Computed values

anatase titania, P = 2 GPa
functional: PBEsol
remark: without LO-TO splitting
ω_max(Γ): 629 1/cm
measured: TiO2 (anatase, I41/amd) at ambient pressure: highest zone-centre phonon = 639 cm⁻¹ (powder, Raman)

CoNi3Cu8 (space group Pm-3m)
functional: SevenNet-l3i5 (machine-learned potential)
remark: without LO-TO splitting
ω_max(Γ): 263 1/cm

CoPt2Ni3 (space group Cm)
functional: EAM (force field)
remark: without LO-TO splitting
ω_max(Γ): 281 1/cm

In4AlP5 (space group R3m)
functional: SevenNet-l3i5 (machine-learned potential)
remark: without LO-TO splitting
ω_max(Γ): 410 1/cm

Co2P (dicobalt phosphide) (space group Fm-3m)
functional: PET-OMat-S (machine-learned potential)
remark: without LO-TO splitting
ω_max(Γ): 400 1/cm

Ni10Zn3Si3 (space group Amm2)
functional: MACE-MPA-0 (machine-learned potential)
remark: without LO-TO splitting
ω_max(Γ): 387 1/cm

ScAl2N3 (space group Cmc2_1)
functional: PBE
remark: without LO-TO splitting
ω_max(Γ): 705 1/cm

AlCu2InO4 (space group P-3m1)
functional: MACE-MPA-0+D3(BJ) (machine-learned potential)
remark: without LO-TO splitting
ω_max(Γ): 732 1/cm

InSbSeTe2, sheet
functional: MACE-MPA-0 (machine-learned potential)
remark: without LO-TO splitting
ω_max(Γ): 165 1/cm

CsAsBr4 (space group Cmmm)
functional: PET-OMAD-S (machine-learned potential)
remark: without LO-TO splitting
ω_max(Γ): 200 1/cm

MoSSe (space group P-6m2)
functional: GFN1-xTB (tight binding)
remark: doubtful: it relaxed to a cell whose proportions differ from the given one's by over 8%; without LO-TO splitting
ω_max(Γ): 390 1/cm
measured: MoSSe (Janus 2H-type monolayer, P3m1): highest zone-centre phonon = 444 cm⁻¹ (monolayer, 10 K, Raman)

Rh2P (dirhodium phosphide) (space group Pnma)
functional: PET-OMat-S (machine-learned potential)
remark: without LO-TO splitting
ω_max(Γ): 408 1/cm